Within r2SCAN+rVV10, Be3S2Se2Zn [Cmm2] is found to have a computed widest band gap in the vicinity of the Fermi level of 2.862 eV and a computed gap between the highest occupied and lowest unoccupied levels of 2.862 eV.
Within mBEEF, a Be substitutional on Mg (BeMg) (6-fold site) in As2Mg2Zn [P3m1] (1-in-12 replacement) is found to have a computed widest band gap in the vicinity of the Fermi level of 0.862 eV and a computed gap between the highest occupied and lowest unoccupied levels of 0.862 eV.
A Li substitutional on Ge (LiGe) in GeO8Zr3 [I-42m] (1-in-4 replacement) was studied in HSE06, where its computed widest band gap in the vicinity of the Fermi level equals 3.745 eV, its computed gap between the highest occupied and lowest unoccupied levels equals 0.317 eV, its net spin magnetisation per cell equals 3 μ_B and its max. atomic spin moment m_s equals 0.565 μ_B.
A Ga substitutional on B (GaB) (site 1 of 2) in huntite-type Al3B4O12Y (1-in-8 replacement) was studied in HSE06, where its computed widest band gap in the vicinity of the Fermi level equals 6.772 eV and its computed gap between the highest occupied and lowest unoccupied levels equals 6.772 eV. In experiments on undoped Al3B4O12Y (R32), the optical gap is 7.29 eV (vacuum-ultraviolet transmission cutoff).
Within DD-r2SCANH, As2Fe3Ti2 [R3m] is found to have a computed widest band gap in the vicinity of the Fermi level of 1.213 eV and a computed gap between the highest occupied and lowest unoccupied levels of 1.213 eV.
A Hg substitutional on Cu (HgCu) in chalcopyrite copper aluminum sulfide (6.25% Hg doping) was studied in DD-RSH-CAM, where its computed widest band gap in the vicinity of the Fermi level equals 2.305 eV, its computed gap between the highest occupied and lowest unoccupied levels equals 0.944 eV, its net spin magnetisation per cell equals 1 μ_B and its max. atomic spin moment m_s equals 0.257 μ_B. When undoped CuAlS2 (I-42d) is measured, the band gap is 3.5 eV (optical absorption and thermoreflectance).
Within HSE06+D3, a Te substitutional on Br (TeBr) in Br2Se2Zr [C2/m] (1-in-12 replacement) is found to have a computed widest band gap in the vicinity of the Fermi level of 1.214 eV, a computed gap between the highest occupied and lowest unoccupied levels of 1.214 eV, a net spin magnetisation per cell of 1 μ_B and a max. atomic spin moment m_s of 0.558 μ_B.
Within HISS, orthorhombic calcium titanium oxide is found to have a computed widest band gap in the vicinity of the Fermi level of 4.741 eV and a computed gap between the highest occupied and lowest unoccupied levels of 4.741 eV. Measurements on it find a band gap of 3.4 eV (ceramic, approximate).
Within PBEsol, Cu2O2Sr [I41/amd] (remark: doubtful: it relaxed to a cell whose proportions differ from the given one's by over 8%) is found to have a computed widest band gap in the vicinity of the Fermi level of 1.727 eV and a computed gap between the highest occupied and lowest unoccupied levels of 1.727 eV. In the lab, it shows a band gap of 3.3 eV (298 K).
Within HSE06, a Cu substitutional on Zn (CuZn) in AsIn3Te4Zn [P1] (1-in-4 replacement) (remark: doubtful: the k-mesh, or the interpolation on it, may be too coarse) is found to have a computed widest band gap in the vicinity of the Fermi level of 1.292 eV.
Within HSE06, Cd4Hg2SSe5 [R3] is found to have a computed widest band gap in the vicinity of the Fermi level of 1.000 eV and a computed gap between the highest occupied and lowest unoccupied levels of 1.000 eV.
Within HISS, a W substitutional on Ta (WTa) in K4NbO12Ta3 [Im-3m] (1-in-6 replacement) is found to have a computed widest band gap in the vicinity of the Fermi level of 3.385 eV and a computed gap between the highest occupied and lowest unoccupied levels of 0.000 eV.
Within PBEsol0, a Mg substitutional on Cd (MgCd) (site 2 of 2) in CdTe (cadmium telluride) [Pmmn] (1-in-12 replacement) is found to have a computed widest band gap in the vicinity of the Fermi level of 2.163 eV and a computed gap between the highest occupied and lowest unoccupied levels of 2.163 eV. Experimentally, undoped CdTe (phase not stated) has a band gap of 1.5 eV (rounded value).
ZrO2 (zirconium dioxide) [Pca21] was studied in HISS, where its computed widest band gap in the vicinity of the Fermi level equals 6.416 eV and its computed gap between the highest occupied and lowest unoccupied levels equals 6.416 eV. Experimentally, ZrO2 (phase not stated) has a band gap of 5.8 eV (gate oxide).
A neutral Cd monovacancy (VCd) in CdCl2FK [P21/m] (supercell size: 30 atoms) was studied in HSE06, where its computed widest band gap in the vicinity of the Fermi level equals 4.013 eV and its computed gap between the highest occupied and lowest unoccupied levels equals 4.013 eV.
A neutral Li interstitial (Li_i) in Br6Cs2MnSr [P-3m1] (supercell size: 30 atoms) was studied in PBE0, where its computed widest band gap in the vicinity of the Fermi level equals 2.512 eV, its computed gap between the highest occupied and lowest unoccupied levels equals 1.923 eV, its net spin magnetisation per cell equals 14 μ_B and its max. atomic spin moment m_s equals 4.564 μ_B.
A Te substitutional on Si (TeSi) (site 2 of 2) in alpha-silicon nitride (1-in-12 replacement) was studied in HSE06, where its computed widest band gap in the vicinity of the Fermi level equals 3.102 eV and its computed gap between the highest occupied and lowest unoccupied levels equals 3.102 eV. As measured, undoped Si3N4 (P31c) has an optical gap of 5.6 eV (powder, diffuse reflectance edge).
Within HLE16, As substituting for N (site 2 of 2) in orthorhombic BeSiN2 [Pna21] (1 in 32) is found to have a computed widest band gap in the vicinity of the Fermi level of 4.511 eV and a computed gap between the highest occupied and lowest unoccupied levels of 4.511 eV.
Within HSE06, a Mg substitutional on Zn (MgZn) (site 1 of 3) in CdSe4Zn3 [Cm] (1-in-12 replacement) is found to have a computed widest band gap in the vicinity of the Fermi level of 2.135 eV and a computed gap between the highest occupied and lowest unoccupied levels of 2.135 eV. Experiment gives CdSe4Zn3 (alloy, F-43m) a band gap of 2.46 eV (film, 15 K, photoluminescence).
Within B1WC, V substituting for Se (site 2 of 2) in γ-GaSe [R3m] (1 in 14) (remark: doubtful) is found to have a computed widest band gap in the vicinity of the Fermi level of 1.006 eV and a computed gap between the highest occupied and lowest unoccupied levels of 1.006 eV. Measurements on undoped GaSe (R3m) find a band gap of 2.0 eV.
A neutral W monovacancy (VW) in O6SrW2 [C2/m] (supercell size: 27 atoms) was studied in DD-r2SCANH, where its computed widest band gap in the vicinity of the Fermi level equals 5.817 eV and its computed gap between the highest occupied and lowest unoccupied levels equals 5.817 eV.
Lu substituting for Ba in BaCu3O4 [Cmmm] (1 in 4) was studied in HSE06 (remark: doubtful: the moment doesn't fit the electron count, so bands are partly filled on this k-mesh), where its computed widest band gap in the vicinity of the Fermi level equals 2.161 eV, its computed gap between the highest occupied and lowest unoccupied levels equals 0.000 eV, its net spin magnetisation per cell equals 4.75 μ_B and its max. atomic spin moment m_s equals 0.646 μ_B.
Within HSE06, a neutral Al monovacancy (VAl) (site 1 of 5) in Al5As2Sb3 [R3m] (supercell size: 40 atoms) (remark: doubtful: the moment doesn't fit the electron count, so bands are partly filled on this k-mesh) is found to have a computed widest band gap in the vicinity of the Fermi level of 0.547 eV, a computed gap between the highest occupied and lowest unoccupied levels of 0.000 eV, a net spin magnetisation per cell of 1.252 μ_B and a max. atomic spin moment m_s of 0.260 μ_B.
Within LDA, an As substitutional on Zn (AsZn) in LiNbO3-type zinc metagermanate (1-in-8 replacement) is found to have a computed widest band gap in the vicinity of the Fermi level of 1.093 eV and a computed gap between the highest occupied and lowest unoccupied levels of 0.000 eV.
Within LDA, a neutral As-on-P antisite in B2PAs [Cm] (under +1.2% of biaxial strain in the (10-10) plane ({211} on the underlying cubic axes), 36-atom cell) is found to have a computed widest band gap in the vicinity of the Fermi level of 0.959 eV and a computed gap between the highest occupied and lowest unoccupied levels of 0.959 eV.
A Sb substitutional on Te (SbTe) in CdGa2Se2Te2 [C2] (1-in-10 replacement) was studied in GW (G0W0 from r2SCAN), where its computed widest band gap in the vicinity of the Fermi level equals 0.910 eV and its computed gap between the highest occupied and lowest unoccupied levels equals 0.910 eV.
A Ga substitutional on In (GaIn) in thortveitite-type indium disilicate (1-in-8 replacement) was studied in HSE06, where its computed widest band gap in the vicinity of the Fermi level equals 4.821 eV and its computed gap between the highest occupied and lowest unoccupied levels equals 4.821 eV.
Within HSE06, a neutral Zn vacancy in Cd2ZnS2Te [Cm] (36-atom cell) (remark: doubtful: the k-mesh, or the interpolation on it, may be too coarse) is found to have a computed widest band gap in the vicinity of the Fermi level of 1.087 eV, a net spin magnetisation per cell of 0.000 μ_B and a max. atomic spin moment m_s of 0.261 μ_B.
A Co substitutional on Sn (CoSn) in NaCl-type tin monoselenide (6.25% Co doping) was studied in HSE12, where its computed widest band gap in the vicinity of the Fermi level equals 0.312 eV, its computed gap between the highest occupied and lowest unoccupied levels equals 0.312 eV and its max. atomic spin moment m_s equals 2.667 μ_B. When undoped SnSe (orthorhombic distorted rocksalt) is measured, the band gap is 0.9 eV.
As2Na5Rb [Immm] was studied in HSE06, where its computed widest band gap in the vicinity of the Fermi level equals 0.382 eV and its computed gap between the highest occupied and lowest unoccupied levels equals 0.382 eV.
Bi substituting for Mg in BaMgH4 [Cmcm] (1 in 8) was studied in HSE06 (remark: doubtful), where its computed widest band gap in the vicinity of the Fermi level equals 0.882 eV.
MgBiO3 [R3] was studied in PBEsol, where its computed widest band gap in the vicinity of the Fermi level equals 0.887 eV and its computed gap between the highest occupied and lowest unoccupied levels equals 0.887 eV.